Mg2Si (Fm-3m), +3% uniaxial strain along [001] by DFT (PBEsol) -> volume 21 Å³/atom; vs measured: unstrained Mg2Si (Fm-3m): volume 21.22 Å³/atom (diffraction)
orthorhombic Mo3Ti (Cmmm, #65) by r2SCAN meta-GGA -> volume 16 Å³/atom
berndtite (tin(IV) sulfide) (P-3m1, #164), (0001)-plane biaxial strain: +0.5% by r2SCAN+D3(BJ) -> volume 23 Å³/atom
double perovskite barium magnesium tungstate by DFT (PBE) -> volume 14 Å³/atom; vs measured: volume 13.35 Å³/atom (diffraction)
AlAs (aluminum arsenide), +3% [001] uniaxial strain by GFN1-xTB (tight binding) -> volume 22 Å³/atom; vs measured: unstrained AlAs (F-43m): volume 22.67 Å³/atom (diffraction)
stishovite (silicon dioxide) by BKS (force field) -> volume 8 Å³/atom; vs measured: volume 7.75 Å³/atom (diffraction)
hexagonal CdSe (cadmium selenide) (P63/mmc, #194) by DFT (PBEsol) -> volume 23 Å³/atom; vs measured: CdSe (P63mc): volume 28.05 Å³/atom (diffraction)
delta′-NbN (P63/mmc) by SevenNet-l3i5 (machine-learned potential) -> volume 11 Å³/atom; vs measured: volume 10.55 Å³/atom (diffraction)
tetragonal OSSr2 (P4/mmm, #123) by PET-OMAD-S+D3(BJ) (machine-learned potential) -> volume 22 Å³/atom
tetragonal HgSeTe2Zn2 (I-4m2, #119) by Stillinger-Weber (force field) -> volume 28 Å³/atom
CuAu-ordered AsGa2P by PET-OMAD-S (machine-learned potential) -> volume 21 Å³/atom
hexagonal MgNa5 (P-62m, #189) by PBE+D4 -> volume 34 Å³/atom
tetragonal Nb2Ru3Ti (P4/mmm, #123) by DFT (PBEsol) -> volume 15 Å³/atom
beta-tin by DFT (PBEsol) -> volume 27 Å³/atom; vs measured: volume 27.06 Å³/atom (298 K, diffraction)
GaBAs2 (P-4m2) by DFT (PBEsol) -> volume 18 Å³/atom
gamma-titanium aluminide, (001)-plane biaxial strain: +1.5% by DFT (PBEsol) -> volume 16 Å³/atom